Calculated properties

Crystal & Symmetry & Case & Functional & Remark & Result & measured \\
\hline
BN & F-43m & +2.4% uniaxial strain along [110] & non-SCC DFTB (tight binding) & - & energy relative to the unstrained cell 6.939 meV/atom; uniaxial stress, positive in tension 14.05 GPa & - \\
tetragonal Pb$_{4}$SnSe$_{5}$ & I4/mmm & +2.4% biaxial strain in the (001) plane & SevenNet-l3i5 (machine-learned potential) & - & volume 30.9 Å³ per atom & - \\
rhombohedral Al$_{2}$TeSe & R3m & - & PBE+D3(BJ) & - & bulk modulus 28 GPa & - \\
TiSe & Pnma & - & DFT (PBEsol) & - & volume 16.8 Å³ per atom & volume = 17.56 Å³/atom (diffraction) \\
tetragonal GeBi$_{2}$Te$_{4}$ & I$\bar{4}$m2 & - & DFT-LDA & - & density 7.479 g/cm³; mean distance to the nearest neighbour 2.981 Å; lattice constant a 6.096 Å; lattice constant c 11.96 Å; mean distance from the Bi site to its 6 nearest neighbours 3.067 Å & GeBi2Te4 (trigonal, R-3m): density = 7.512 g/cm³ (X-ray density) \\
trigonal SnGe$_{2}$C & P3m1 & - & r2SCAN+rVV10 & - & lattice constant a 3.184 Å; lattice constant c 8.340 Å; density 6.258 g/cm³; mean distance to the nearest neighbour 2.179 Å & - \\
tetragonal ZrTiPd$_{2}$Sn$_{2}$ & P$\bar{4}$m2 & at 6 GPa & DFT (PBEsol) & without LO-TO splitting & highest zone-center phonon frequency 247 cm⁻¹ & - \\
antiperovskite Ca$_{3}$SnO & Pm$\bar{3}$m & -1.5% biaxial strain in the (001) plane & MACE-MPA-0+D3(BJ) (machine-learned potential) & - & lowest optical phonon at the zone centre (negative if imaginary) 118.6 cm⁻¹ & - \\
monoclinic Ge$_{3}$TiO$_{8}$ & C2/m & - & DFT (PBEsol) & - & static dielectric constant 24.9 & - \\
tetragonal Cd$_{2}$Sn$_{2}$Se$_{3}$S & I4/mmm & at 1 GPa & hybrid DFT (HSE06) & - & theoretical band gap 0.00 eV & - \\
Ni3PSn2Cl & R3m & +1% uniaxial strain along [11-20] & DFT (PBE) & - & lattice constant a 5.506 Å; lattice constant c 13.54 Å; density 6.682 g/cm³; mean distance to the nearest neighbour 2.333 Å; shortest distance from Sn to its first shell of neighbours 2.649 Å; longest distance from Sn to its first shell of neighbours 3.293 Å & - \\
CoNiBr$_{4}$ & - & 2D sheet & hybrid DFT (HSE06) & - & largest spin moment on one atom 2.611 μB & - \\
trigonal Cd$_{2}$BeSeTe$_{2}$ & P3m1 & - & PET-OMat-S+D3(BJ) (machine-learned potential) & - & shear modulus (Hill average) 15.60 GPa; Young's modulus (Hill average) 42.21 GPa; elastic constant C11 69.26 GPa; elastic constant C12 32.03 GPa; elastic constant C13 33.29 GPa; elastic constant C33 100.1 GPa & - \\
orthorhombic FeCoF$_{4}$ & Cmmm & - & DFT (r2SCAN) & - & net magnetic moment 0.18 μB per atom & - \\
orthorhombic Hf$_{2}$AlN$_{3}$ & Immm & at 12 GPa & revTPSS & - & theoretical band gap 0.00 eV & - \\
TiHf2NbO8 & P2 & - & DFT (PBE) & doubtful: it includes the strain energy of another functional's geometry & formation energy -3.11 eV per atom & - \\
Ag10CoPb3O12 & C2 & - & DFT (r2SCAN) & - & largest spin moment on one atom 2.910 μB & - \\
GaAlPSb & P3m1 & - & SevenNet-0 (machine-learned potential) & - & volume 24.6 Å³ per atom & - \\
monoclinic NaLiP$_{2}$Se$_{4}$ & Cm & - & HSE06@PBE & - & theoretical band gap 0.45 eV & - \\
monoclinic Na$_{2}$H$_{2}$OSe & Pm & at 12 GPa & DFT-LDA & - & theoretical smallest direct gap 2.494 eV & - \\
hexagonal La$_{2}$O$_{3}$ & P$\bar{3}$m1 & +2% uniaxial strain along [0001] & DFT (PBE) & - & static dielectric constant 32.4 & unstrained La2O3 (hexagonal, P-3m1): static permittivity = 30 \\
ZrHf3O8 & Cm & - & SevenNet-l3i5 (machine-learned potential) & - & volume 14.3 Å³ per atom & - \\
PbSnO2Se & P4/mmm & - & DFT (PBE) & - & lowest optical phonon at the zone centre (negative if imaginary) -134.8 cm⁻¹ & - \\
cubic CoPtAl & F$\bar{4}$3m & - & SevenNet-0 (machine-learned potential) & without LO-TO splitting & highest zone-center phonon frequency 250 cm⁻¹ & - \\
cubic RbKCd$_{2}$F$_{6}$ & Fm$\bar{3}$m & - & SevenNet-l3i5 (machine-learned potential) & - & bulk modulus 56 GPa & - \\
monoclinic Sc$_{2}$GeSiO$_{7}$ & Cm & +0.8% biaxial strain in the (001) plane & rigid-ion Morse (force field) & - & energy relative to the unstrained cell 0.973 meV/atom; mean in-plane stress, positive in tension 1.603 GPa & - \\
hexagonal CaCdGeP$_{2}$ & P6$_{3}$mc & -1% uniaxial strain along [11-20] & DFT (PBEsol) & without LO-TO splitting & highest zone-center phonon frequency 306 cm⁻¹ & - \\
orthorhombic IrCo$_{4}$Al$_{7}$ & Pmmm & - & DFT (PBE) & - & formation energy -0.34 eV per atom & - \\
GaP & - & - & GLLB-SC & doubtful & mean electron effective mass 0.31 electron masses & electron mass = 0.25 m_e (n-type, cyclotron mass, B along [100], pulsed-field cyclotron resonance) \\
orthorhombic Al$_{7}$PAs$_{6}$ & Imm2 & - & HSE06@PBE & - & theoretical band gap 2.14 eV & - \\
orthorhombic HfSnO$_{4}$ & Cmmm & - & PET-OMAD-S (machine-learned potential) & - & volume 12.3 Å³ per atom & - \\
Ge2Si3C3Sn2 & R3m & +2.4% biaxial strain in the (0001) plane & DFT (r2SCAN) & - & density of states within about 0.2 eV of the Fermi level 0.070 states/eV per atom & - \\